Simulation summary

Crystal; Space group; System; Theory; Remark; Result; expt.
LiY2CuTe4; R3m; -; r2SCAN+rVV10; -; energy of formation -1.28 eV/atom; -
BaFeO3; R3m; element: Fe; r2SCAN meta-GGA; -; "range of the isomer shifts of ⁵⁷Fe's sites 0.78 mm/s; quadrupole splitting of ⁵⁷Fe 0.36 mm/s"; -
KMn3O6; P21/m; -; r2SCAN meta-GGA; the magnetic order is undecided; net moment 0.40 μB/atom; -
Fe2AsSe3; C2/m; -; r2SCAN+rVV10; -; "shear modulus 96 GPa; Young's modulus 229 GPa"; -
KLi6IrO6; R-3m, no. 166; -; r2SCAN meta-GGA; -; "density 4.48 g/cm³; energy above competing phases -10 meV/atom; cohesive energy 4.22 eV/atom"; -
TlFeBr3; Imma, no. 74; -; r2SCAN meta-GGA; -; net moment 0.00 μB/atom; -
Tl2ZnI4; P21; -; GGA-PBE; -; energy of formation -0.66 eV/atom; -
GdBO3; P-1; -; r2SCAN meta-GGA; -; "largest atomic moment 6.86 μB; magnetisation 0.00 T; lead of parallel spins over the best other order -1 meV per magnetic atom"; GdBO3 (C2/c): saturation moment per atom 1.32 μB (powder, 2 K, magnetisation saturated in 9 T)
RbBaCuC4; I4mm, no. 107; -; HSE06 hybrid DFT; -; volume 24.8 Å³/atom; -
sulfur dibromide; Cc, no. 9; -; rev-vdW-DF2; -; calculated band gap 0.98 eV; -
Al(HF2)F2; C2/m, no. 12; -; HSE06 hybrid DFT; -; calculated least direct gap 10.91 eV; -
TiNi2Be; R-3m, no. 166; -; r2SCAN meta-GGA; -; volume 11.2 Å³/atom; -